Ru2CuAl (Fm-3m) | r2SCAN+SOC | average DOS within approximately ±0.2 eV of the Fermi level 1.143 states/eV per atom | mean magnitude of the group velocity on the Fermi surface 3.612 10⁵ m/s
cristobalite-type BAsO4 (I-4) | DFT (LDA) | calculated electronic band gap 4.48 eV
GaBAs2 (P-4m2), ε_[110] = -3.6%, uniaxial | DFT-PBEsol | average volume per atom 17.6 Å3/atom
orthorhombic SiS2 (Ibam), +3.6% uniaxial strain along [100], other dimensions held | HSEsol | calculated direct band gap 4.115 eV
antiperovskite Ti3AlC | PET-OMAD-S (machine-learned potential) | average volume per atom 14.2 Å3/atom
YSi2 (P6/mmm) | DFT (r2SCAN) | density ρ 4.199 g/cm^3 | average nearest-neighbor distance 2.596 Å | lattice parameter along the a axis 4.073 Å | unit-cell edge length c 3.994 Å | mean Si-site bond distance (CN = 3) 2.351 Å; vs measured: density = 4.265 g/cm³ (hexagonal, X-ray), a = 3.83, c = 4.14 Å (diffraction)
C15 YRh2 | DFT-PBEsol | average DOS within approximately ±0.2 eV of the Fermi level 0.556 states/eV per atom | unscreened plasma energy averaged over polarisation directions 3.598 eV | direction-averaged ρλ 16.54 10⁻¹⁶ Ω m²
Al2N (I4_1/amd) | DFT-PBEsol (remark: without LO-TO splitting) | highest-frequency Γ mode without LO–TO splitting 667 cm^-1
β-Sn (I41/amd) | LDA (VWN) | average DOS within approximately ±0.2 eV of the Fermi level 0.472 states/eV per atom | mean magnitude of the group velocity on the Fermi surface 12.82 10⁵ m/s
rhombohedral NaN3, 3 GPa | DFT-PBEsol (remark: without LO-TO splitting) | highest-frequency Γ mode without LO–TO splitting 2293 cm^-1
CSi2 (P3m1) | DFT-PBEsol | B0 150 GPa
SiC7 (P-43m) | DFT-PBEsol | average volume per atom 6.8 Å3/atom